Computed values

With WC, we obtain for CrB4 (Immm) a computed band gap of 0.00 eV.
Calculations on B1 potassium iodide (-1% [110] uniaxial strain) with PET-MAD-S 1.6 (machine-learned potential) yield a cell volume per atom of 44.1 Å³ per atom. In experiments on unstrained KI (Fm-3m), the volume is 43.78 Å³/atom (diffraction).
With bond-order (force field), we obtain for cadmoselite (cadmium selenide) (ε<sub>biax</sub> = -1.6% in the (11-20) plane) a cell volume per atom of 27.2 Å³ per atom. Experiment gives unstrained CdSe (P63mc) a volume of 28.05 Å³/atom (diffraction).
Calculations on ScLu<sub>2</sub>AlO<sub>6</sub> (No. 146) with GGA-PBE yield a density of 7.269 g/cm^3, an average distance from each atom to its closest neighbor of 2.018 Å, an a of 5.359 Å, a unit-cell parameter c of 14.27 Å and a mean bond length between the Lu site and its 6 nearest neighbours of 2.230 Å.
Calculations on InGaAlAs3 (Imm2) (+1.5% biaxial strain in the (100) plane) with GGA-PBE yield a cell volume per atom of 26.0 Å³ per atom.
With r²SCAN, we obtain for B3N2As (P3m1) (on the lattice of B3N2P) a mean density of states in a window of roughly ±0.2 eV centred on E<sub>F</sub> of 0.076 states/eV per atom.
Calculations on rubidium fluoride (No. 194) with GW (G0W0@PBE) yield a computed band gap of 8.12 eV. Experimentally, RbF (NaCl structure, Fm-3m) has a band gap of 10.3 eV.
With GGA-PBE, we obtain for lanthanum pentanickel (No. 191) (keeping the LaZn<sub>5</sub> lattice) a mean density of states in a window of roughly ±0.2 eV centred on E<sub>F</sub> of 1.195 states/eV per atom, a DOS spin polarization near E<sub>F</sub> of -60.33 % and a largest on-site spin moment of 0.452 μ_B.